* Ga2Ge3InLa3Y3 [#5], -3% equibiaxial strain in (001): PET-OMat-S (machine-learned potential) energy relative to the unstrained structure 20.27 meV/atom, ⟨σ_∥⟩ (tension positive) -4.318 GPa
* GdIr2Si2 [I4/mmm], -2% biaxial strain in the (001) plane: rev-vdW-DF2+U+SOC calculated E_g 0.00 eV
* β-tellurium trioxide, biaxially strained by +1.6% in the (10-10) plane, cell otherwise fixed: HSE03 calculated E_g^dir 2.400 eV
* CdS [P63mc], at 10 GPa: r2SCAN (remark: without LO-TO splitting) highest optical phonon frequency at Γ 352 cm^-1 [experiment: CdS (F-43m): highest zone-centre phonon 246 cm⁻¹ (film, 4.1 nm, 100 K, in situ resonant Raman)]
* CdNZr2 [#166]: r2SCAN density 7.334 g/cm³, mean nearest-neighbor separation 2.479 Å, cell length a 3.306 Å, lattice constant c 22.16 Å, mean Cd-site bond distance (CN = 12) 3.218 Å
* Cu4PbS6Sn [#8]: PET-OMat-S (machine-learned potential) bulk modulus B 61 GPa
* HfPb2 [#63]: LDA D(E) averaged from about 0.2 eV below to about 0.2 eV above E_F 0.390 states/eV per atom
* Ba4HfGe3O12 [P4/mmm]: PBEsol bulk modulus B 168 GPa
* Au2CdGeS2Se2 [#5]: PBEsol transverse wave speed c_T in a polycrystalline solid 1.177 km s⁻¹, Debye temperature from elastic constants 135.4 K
* Al3RhS6 [#148]: r2SCAN+SOC V/N 17.5 Å³/atom
* hafnium germanate [#18]: AM05 calculated E_g 3.16 eV
* Si5Sn [#12]: r2SCAN hole effective mass (harmonic mean over directions) 0.191 mₑ
* Au2SeTe2 [#12]: PET-MAD-S 1.6 (machine-learned potential) lowest zone-center optical phonon frequency (negative if imaginary) -49.49 cm^-1
* AgAl2O3Cl [Cm]: r2SCAN (remark: without LO-TO splitting) highest optical phonon frequency at Γ 888 cm^-1
* Nb3Pt4 [#139]: optB86b-vdW (remark: doubtful: it includes the strain energy of another functional's geometry) formation energy -0.61 eV atom⁻¹
* AgBaCaIrN [#74]: r2SCAN (remark: without LO-TO splitting) highest optical phonon frequency at Γ 848 cm^-1
* SrAlInSnO6 [R3], -2% biaxial strain in the (11-20) plane: PBEsol V/N 13.9 Å³/atom
* BaPb2O3 [Imma]: HSE06 formation energy -1.61 eV atom⁻¹
* AcAg2ScSe4 [#10]: r2SCAN CBM effective mass 0.63 mₑ
* FeCo2AlC [P4/mmm], +2% biaxial strain in the (100) plane, other dimensions held: r2SCAN (remark: without LO-TO splitting) highest optical phonon frequency at Γ 659 cm^-1
* Cd2Se3TeZn2 [#6]: PBEsol shear modulus (VRH average) 18.48 GPa, Young's modulus (Voigt–Reuss–Hill average) 49.55 GPa, Poisson's ratio from the Hill-averaged bulk and shear moduli 0.341, speed of sound (longitudinal, polycrystalline) 3.684 km s⁻¹, transverse wave speed c_T in a polycrystalline solid 1.811 km s⁻¹, Debye temperature from elastic constants 203.0 K
* Cu2O3Sn [#44]: PBEsol formation energy -0.77 eV atom⁻¹
* CoFe3S4 [#121]: rVV10 V/N 16.3 Å³/atom
* GeIrTa [#216]: LDA hole effective mass (harmonic mean over directions) 0.621 mₑ